Simulation summary

When CaRh6Si3B in P-6m2 is calculated with r2SCAN meta-GGA, the volume is 13.8 Å³ per atom. We ran r2SCAN meta-GGA on MgNiGe2 in Pbam and found that its volume is 15.5 Å³ per atom. When Na2LiAlCl6 in P21/c is calculated with r2SCAN meta-GGA, the volume is 20.6 Å³ per atom. We ran r²SCAN+rVV10 on ZnGeCl in P-3m1 and found that its volume is 23.1 Å³ per atom. When LaNiSn in P-6m2 is calculated with r2SCAN meta-GGA, the volume is 24.0 Å³ per atom. We ran DFT (PBEsol) on Sr2ScAsO6 in I4/m and found that its volume is 11.8 Å³ per atom. When InTa2S4 in P3m1 is calculated with r²SCAN+rVV10, the volume is 20.2 Å³ per atom. We ran r²SCAN+rVV10 on LaYO2I2 in P4mm and found that its volume is 25.0 Å³ per atom. We ran r2SCAN meta-GGA on BaHg(SCN)4 in I-4 and found that its volume is 20.4 Å³ per atom. We ran HSE06 hybrid DFT on Li4BN2(N3) in C2/m and found that its volume is 10.7 Å³ per atom. We ran r2SCAN meta-GGA on ReGa2Al in P42/mnm and found that its volume is 18.4 Å³ per atom. We ran optB86b-vdW on AgTe3 in R-3m and found that its volume is 27.9 Å³ per atom. Experiment gives AgTe3 (R3m) a volume of 28.44 Å³/atom (diffraction). We ran DFT (PBEsol) on Li6Pt7Al16 in Fm-3m and found that its volume is 15.5 Å³ per atom. We ran r2SCAN meta-GGA on Ca2Mg3Zn in P63/mmc and found that its volume is 25.7 Å³ per atom. When Li2Ge2O5 in P4/nmm is calculated with r2SCAN meta-GGA, the volume is 10.3 Å³ per atom. When Mg2Ni in I4/mcm is calculated with r2SCAN meta-GGA, the volume is 16.8 Å³ per atom. In experiments on Mg2Ni (P6222), the volume is 17.25 Å³/atom (diffraction).